Calculated properties

With r2SCAN+rVV10, we obtain for 2H-tungsten telluride a volume of 26 Å³/atom. With PBEsol, we obtain for NaLuS2 (sodium lutetium sulfide) in R-3m, No. 166 a volume of 21 Å³/atom. In the lab, NaLuS2 (R-3m) shows a volume of 21.69 Å³/atom (300 K, diffraction). With PBE+D3(BJ), we obtain for coloradoite (mercuric telluride) a volume of 34 Å³/atom. Experimentally, it has a volume of 34.01 Å³/atom (diffraction). With PET-OMAD-S (machine-learned potential), we obtain for Ta2HfC3 in Immm, No. 71 a volume of 11 Å³/atom. With PBE, we obtain for Ti4N4SO in Cm, No. 8 a volume of 17 Å³/atom. With LDA, we obtain for GaAlIn2As3Sb in Pm, No. 6 a volume of 26 Å³/atom. Calculations on ferroelectric lithium tantalate with PBE yield a volume of 11 Å³/atom. Experimentally, it has a volume of 10.56 Å³/atom (diffraction). With PET-OMAD-S (machine-learned potential), we obtain for LaRu3Ge2 in P6/mmm a volume of 17 Å³/atom. Calculations on Al4TaTi in Amm2, No. 38 with PBEsol yield a volume of 16 Å³/atom. With GFN1-xTB (tight binding), we obtain for W3NbSe8 in Pmm2, No. 25 a volume of 18 Å³/atom. Calculations on CrTiHf4N6 in Cmmm, No. 65 with PBE yield a volume of 11 Å³/atom. Calculations on B2 ScRh in Pm-3m with MACE-MPA-0 (machine-learned potential) yield a volume of 17 Å³/atom. Experimentally, it has a volume of 16.45 Å³/atom (diffraction). With rigid-ion Morse (force field), we obtain for Sn2ZrGeO8 in I-4, No. 82 a volume of 11 Å³/atom. Calculations on VNb5N6 in P-6, No. 174 with BLYP yield a volume of 12 Å³/atom. With EAM (force field), we obtain for Pb4Pd in Ccce, No. 68 a volume of 29 Å³/atom. Calculations on Ga2AlLa3O9 in P-3m1, No. 164 with SevenNet-l3i5 (machine-learned potential) yield a volume of 12 Å³/atom. With MACE-MPA-0 (machine-learned potential), we obtain for SnHfO4 in C2/m, No. 12 a volume of 14 Å³/atom. With vdW-DF2, we obtain for NbTaLi2O6 in R3, No. 146 a volume of 12 Å³/atom. With PBE, we obtain for HgCd2SeTe2 in Imm2, No. 44 a volume of 34 Å³/atom. Calculations on K2RbBi in Fm-3m with PBE+D3 yield a volume of 41 Å³/atom. Calculations on SnHfS4 in P2_1, No. 4 with PET-OMAD-S (machine-learned potential) yield a volume of 21 Å³/atom. Calculations on AlGaIn2Se6 in R3, No. 146 with PBEsol yield a volume of 23 Å³/atom. With PBE+D3(BJ), we obtain for Bi2Sb2STe5 in Pm a volume of 31 Å³/atom. Calculations on AlScN2 in R-3m, No. 166 with PBEsol yield a volume of 10 Å³/atom. With PBE+D3(BJ), we obtain for SnZrS2Se2 in P2/m, No. 10 a volume of 24 Å³/atom. Calculations on Sr2Ca2Bi2O in Imm2 with PET-OMat-S (machine-learned potential) yield a volume of 30 Å³/atom. Calculations on FeB-type titanium monosilicide with PET-OMat-S (machine-learned potential) yield a volume of 15 Å³/atom. With MACE-MPA-0 (machine-learned potential), we obtain for Al2YLaO6 in I-42m, No. 121 a volume of 11 Å³/atom. With PET-OMat-S (machine-learned potential), we obtain for Cd2Au3 in C2/m, No. 12 a volume of 19 Å³/atom. Calculations on Zr4CrN5 in Immm with PET-OMat-S (machine-learned potential) yield a volume of 12 Å³/atom. Calculations on ReSTe in F-43m, No. 216 with SevenNet-l3i5+D3(BJ) (machine-learned potential) yield a volume of 21 Å³/atom. In the lab, it shows a volume of 21.11 Å³/atom (296 K, diffraction). With SevenNet-0 (machine-learned potential), we obtain for AsPV2O8 in Amm2 a volume of 12 Å³/atom.